compound & space group & system & method & remark & result & experiment \\
\hline
PtPd3Si3Ge & Cc & - & PBEsol & - & density of states within about 0.4 eV of the Fermi level 0.265 states/eV per atom; energy of mixing from PtPd3Si4 and PtPd3Ge4 in the Cmc21 structure 11.66 meV/atom & - \\
S2Ti & I-42d & - & r2SCAN & doubtful: it includes the strain energy of another functional's geometry & formation energy -1.25 eV per atom & S2Ti (P-3m1): formation enthalpy = -407 kJ/mol (powder, thermochemical tables of Kubaschewski et al.) \\
β-GaLiO2 & - & - & MACE-MPA-0 (machine-learned potential) & - & volume 11.3 Å³ per atom & volume = 10.75 Å³/atom (diffraction) \\
Au3Cd2 (001) & C2/m & 9.5 Å thick film & PBEsol & - & work function 4.51 eV & - \\
AgCu2Sn & Amm2 & As substituting for Sn (site 2 of 2), 25% As & PBEsol & - & lattice constant a 4.322 Å; lattice constant b 5.620 Å; lattice constant c 10.02 Å; mean distance from the doped site to its 12 nearest neighbours 2.817 Å; change in volume per atom -1.318 % & - \\
GaAlNP & P3m1 & - & AM05 & doubtful: it includes the strain energy of another functional's geometry & formation energy -0.46 eV per atom & - \\
L12 Fe3Pt (111) & Pm-3m & 10.6 Å thick film & PBE & - & work function 4.94 eV & - \\
chalcopyrite LiInSe2 & I-42d & (110) surface, 4.2 Å film & HSE06@PBE & - & calculated smallest direct gap 3.294 eV & bulk LiInSe2 (Pna21): band gap = 2.85 eV \\